DFT results

- Cu₂SrO₂ (I4₁/amd, No. 141), ε_[001] = +2%, uniaxial: PET-OMat-S (machine-learned potential) direction-averaged lattice contribution to the thermal conductivity at room temperature 2.239 W m⁻¹ K⁻¹, κL (⊥ c, 300 K) 2.216 W m⁻¹ K⁻¹, c-axis κ_lat at room temperature 2.286 W m⁻¹ K⁻¹, Tr(κL)/3 at room temperature with zero isotopic mass variance 2.246 W m⁻¹ K⁻¹
- TaN (P6̄2m, No. 189), biaxial ε∥ = -0.8%, (0001) plane: TM V/N 11.2 Å³ per atom [lab value: unstrained TaN (P-62m): volume = 11.34 Å³/atom (diffraction)]
- Al₄GaIn₃Sr₂Ba₂ (I4mm, No. 107): PET-OMat-S (machine-learned potential) enthalpy of formation -0.34 eV atom⁻¹
- CdNaPO₄ (I4̄, No. 82): PBEsol static dielectric constant 6.0
- ZnAu₃Y₄ (P4/mmm, No. 123): HSE06 (remark: without LO-TO splitting) highest optical phonon frequency at Γ 175 cm^-1
- Al₃Ga₂As₅ (Cm, No. 8), at p = 2 GPa: r2SCAN lowest optical-branch frequency at the BZ center (negative for an imaginary mode) 75.00 cm^-1
- V₃Ba₂O₉ (P2₁, No. 4), +2.25% uniaxial deformation along [001], cell otherwise fixed: r2SCAN (remark: without LO-TO splitting) highest optical phonon frequency at Γ 947 cm^-1
- Ba₈Ge₂AsP (I4/mmm, No. 139): PBEsol polycrystalline longitudinal elastic wave velocity vl 2.878 km/s, aggregate shear-wave velocity VS 1.435 km/s, elastic Debye temperature θD 141.5 K